Computed values

3C-SiC (F-43m) | DFT (PBEsol) | calculated largest gap near E_F: 1.235 eV | calculated E_LUMO − E_HOMO: 1.235 eV; vs experimental value: band gap 2.4 eV (3C, 300 K)
chalcopyrite CuAlSe2 (I-42d) | r²SCAN0 | calculated largest gap near E_F: 3.079 eV | calculated E_LUMO − E_HOMO: 3.079 eV; vs experimental value: band gap 2.67 eV (direct)
orthorhombic Cd2HgSSe2 (Imm2, no. 44), Ga(Hg) center, on 1 of 5 sublattice sites | optB88-vdW | calculated largest gap near E_F: 0.236 eV | calculated E_LUMO − E_HOMO: 0.000 eV
trigonal ZrPtS4 (P3m1, no. 156) | PBE0 | calculated largest gap near E_F: 1.729 eV | calculated E_LUMO − E_HOMO: 1.729 eV
rhombohedral Al2PAs (R3m, no. 160), P(Al)^{×} center (next to 3 As and 1 P), 28 atoms per supercell | HSE06@PBE | calculated largest gap near E_F: 1.442 eV | calculated E_LUMO − E_HOMO: 0.424 eV
Al4Se3S (Cm), neutral Al-on-S antisite, 32-atom cell | PBE0@PBE (remark: doubtful) | calculated largest gap near E_F: 1.109 eV
monoclinic GeSi3O8 (C2/m, no. 12) | HSE06@PBE | calculated largest gap near E_F: 5.920 eV | calculated E_LUMO − E_HOMO: 5.920 eV
InAlO3 (R32), Cd substituting for Al, 12.5% Cd | DFT (PBE) | calculated largest gap near E_F: 2.046 eV | calculated E_LUMO − E_HOMO: 0.000 eV
ScTeCl, Si(Sc) center in a sheet, +1% in-plane biaxial strain, 8.33% Si doping | HSE06 hybrid DFT | calculated largest gap near E_F: 1.502 eV | calculated E_LUMO − E_HOMO: 1.502 eV | total spin moment m_s of the cell: 1 μB | highest spin magnetic moment among all atomic sites: 0.236 μB
rhombohedral MnSe (R-3m, no. 166), N(i)^{×} center, 28 atoms per supercell | DFT-LDA (remark: doubtful: the moment doesn't fit the electron count, so bands are partly filled on this k-mesh) | calculated largest gap near E_F: 0.332 eV | calculated E_LUMO − E_HOMO: 0.000 eV; vs experimental value: undoped MnSe (NaCl type, Fm-3m): band gap 2.5 eV
monoclinic K6Si2O7 (P21/c, no. 14) | PBE+D3 | calculated largest gap near E_F: 3.726 eV | calculated E_LUMO − E_HOMO: 3.726 eV
rhombohedral Li2TaNbO6 (R3, no. 146) | HSE06@PBE | calculated largest gap near E_F: 5.543 eV | calculated E_LUMO − E_HOMO: 5.543 eV
MnPS3 (C2/m), Ge substituting for Mn, 1 in 6 | DFT-LDA | calculated largest gap near E_F: 0.706 eV | calculated E_LUMO − E_HOMO: 0.706 eV; vs experimental value: undoped MnPS3 (monoclinic, C2/m): optical gap 3.0 eV
HfSSe, I(S) center in a sheet, 8.33% I-doped | DFT (PBE) | calculated largest gap near E_F: 0.842 eV | calculated E_LUMO − E_HOMO: 0.000 eV
gray selenium (Se) | DFT (PBEsol) | calculated largest gap near E_F: 0.379 eV | calculated E_LUMO − E_HOMO: 0.379 eV; vs experimental value: band gap 1.74 eV (hexagonal, 300 K)
WS2, Va(W)^{×} center in a sheet, +1.2% in-plane biaxial strain, 36-atom supercell | HSEsol (remark: doubtful) | calculated largest gap near E_F: 0.748 eV
scrutinyite-type SnO2, Sn(i)^{×} center, 48 atoms per supercell | DFT (PBEsol) | calculated largest gap near E_F: 0.890 eV | calculated E_LUMO − E_HOMO: 0.000 eV; vs experimental value: SnO2 (Pbcn): band gap 3.74 eV (film, optical transmission)
zincblende AlP, Li(i)^{×} center, 54 atoms per supercell | DFT (PBE) | calculated largest gap near E_F: 1.585 eV | calculated E_LUMO − E_HOMO: 0.000 eV; vs experimental value: undoped AlP (F-43m): band gap 2.43 eV
rhombohedral InGaZnO4 (R3m, no. 160) | PBE0@PBE | calculated largest gap near E_F: 3.880 eV | calculated E_LUMO − E_HOMO: 3.880 eV; vs experimental value: InGaZnO4 (R-3m): band gap 3.27 eV (powder, optical gap)
tetragonal Rb2Mg2SbBi (P4mm, no. 99), Va(Bi)^{×} center, 24 atoms per supercell | mBJ | calculated largest gap near E_F: 0.891 eV | calculated E_LUMO − E_HOMO: 0.000 eV
rhombohedral GeBi2Te4 (R3m, no. 160), Li(i)^{×} center, 28 atoms per supercell | optB88-vdW | calculated largest gap near E_F: 0.401 eV | calculated E_LUMO − E_HOMO: 0.000 eV; vs experimental value: undoped GeBi2Te4 (alloy, R-3m): band gap 0.18 eV (10 K, photon-energy-dependent ARPES)
α-LiAlO2 (R-3m), neutral O vacancy, 28-atom cell | HSE06@PBE | calculated largest gap near E_F: 5.498 eV | calculated E_LUMO − E_HOMO: 5.498 eV
trigonal Ga5BAs6 (P3m1, no. 156), Be(B) center, on 1 of 4 sublattice sites | DFT (PBEsol) | calculated largest gap near E_F: 0.223 eV | calculated E_LUMO − E_HOMO: 0.000 eV
triclinic SnSiGeO6 (P1, no. 1) | TPSS | calculated largest gap near E_F: 3.340 eV | calculated E_LUMO − E_HOMO: 3.340 eV